First-principles data

compound, space group, case, experimental value, functional, remark, result
triclinic C52H46O4, P-1, -, "volume 9.51 Å³/atom (100 K, diffraction)", PET-MAD-S 1.6+D3(BJ) (machine-learned potential), doubtful: the cell isn't fully relaxed, volume 9.2 A^3/atom
monoclinic AuCl3, P2_1/c, -, "a = 6.57, b = 11.04, c = 6.44 Å (X-ray cell quoted from Acta Cryst. 11, on the paper's own axes), density 4.7 g/cm³ (monoclinic, 298 K)", r2SCAN+D3(BJ), -, lattice parameter a 6.471 Å; c 6.359 Å; ρ 4.857 g/cm3; average nearest-neighbor distance ⟨d_NN⟩ 2.283 Å; interaxial angle β in the conventional cell 113.0 °; shortest Au nearest-neighbour distance 2.258 Å
rhombohedral Be3STe3Zn, R3m, -, -, GLLB-SC, -, calculated E_g 2.69 eV
Cu2ZnGeTe4, I-4, at 3 GPa, -, PET-OMAD-S (machine-learned potential), -, volume 25.5 A^3/atom